Computed values

* In$_3$Ga$_2$Sb$_5$ (space group I$\bar{4}$m2): M06 calculated band gap 0.20 eV
* InCuTiCl$_6$ (space group P312): PBEsol0 (remark: doubtful) calculated band gap 1.66 eV
* TiRuBr$_6$ (space group P$\bar{3}$1m), biaxial ε$_∥$ = +1%, (0001) plane: rev-vdW-DF2 calculated band gap 0.60 eV
* ZnCoTe2 (space group P-4m2): HSE12s calculated band gap 2.05 eV
* IrNiPd4 (space group No. 38), (001) plane strained biaxially by -0.75%: PBEsol+DMFT calculated band gap 0.00 eV
* Zr$_3$Co$_2$Cu$_3$ (space group P$\bar{6}$2m), under uniaxial strain of -2.25% in the [0001] direction: LDA calculated band gap 0.00 eV
* CoNi$_4$Cu$_4$In$_3$ (space group P3m1), under an applied pressure of 3 GPa: HSE06 calculated band gap 0.00 eV
* TeSe (space group P1): revPBE0 (remark: doubtful: the step to a band edge, which was taken from another method's bands, may not hold here) calculated band gap 1.82 eV; vs experiment: Se0.5Te0.5 (alloy, P3121): optical gap = 0.75 eV (approximate, nominal composition, optical absorption)
* YGeTaO6 (space group P-31c), on the lattice of YTiTaO6: PBEsol calculated band gap 3.39 eV
* Sc$_2$CoCrO$_6$ (space group R$\bar{3}$): PBEsol+U+SOC calculated band gap 0.67 eV
* C$_4$H$_3$OsO$_4$P (space group Cc), at the lattice parameters of C$_4$H$_3$FeO$_4$P: AK13 calculated band gap 3.31 eV
* C$_7$H$_5$NO$_5$ (space group P$\bar{1}$), +1.6% biaxial (100) strain at constant perpendicular cell length: HSE06+D3 calculated band gap 3.68 eV
* Bi2LaAlO6 (space group P4/mmm): HSE06 (remark: doubtful) calculated band gap 0.47 eV
* MgMnF$_6$ (space group Fm$\bar{3}$m), moments alternating up-down-up-down: HSE12 calculated band gap 5.74 eV
* KMoOsO$_6$ (space group P$\bar{3}$1m): N12 calculated band gap 0.00 eV
* Sr$_2$SnO$_4$ (space group P4$_2$/ncm): PBEsol0 calculated band gap 5.25 eV; vs experiment: Sr2SnO4 (Cmce): optical gap = 4.6 eV (roughly, at an unstated temperature, by optical absorption)
* KMnCl3 (space group Pm-3m): PBEsol+DMFT calculated band gap 4.18 eV
* C$_{14}$H$_{18}$Br$_2$N$_2$Pd (space group P$\bar{1}$), under an applied pressure of 6 GPa: GLLB-SC calculated band gap 3.82 eV
* Ba4Rh2AgAuN2 (space group I4/mmm): HSE06 calculated band gap 0.00 eV
* K$_4$CdCl$_6$ (space group R$\bar{3}$c), biaxial ε$_∥$ = -1.5%, (0001) plane: HSE06 calculated band gap 5.44 eV
* Ga$_2$Te$_3$ (space group Fmm2): rev-vdW-DF2 calculated band gap 0.00 eV; vs experiment: Ga2Te3 (sphalerite type, F-43m): band gap = 1.1 eV
* K2S3 (space group Cmc21), +0.8% uniaxial strain along [100]: HSE06 calculated band gap 2.26 eV
* Mg2HgZnS4 (space group I-42m), +1.5% shear strain between [100] and [001]: r2SCANh calculated band gap 2.78 eV
* Ba2LaRuO6 (space group No. 148), [1-100] axis strained uniaxially by +0.8%: HSE06 (remark: doubtful: the cells may differ in a second way, such as a distortion that only some of them made, so their differences needn't come from the stated change) calculated band gap 2.21 eV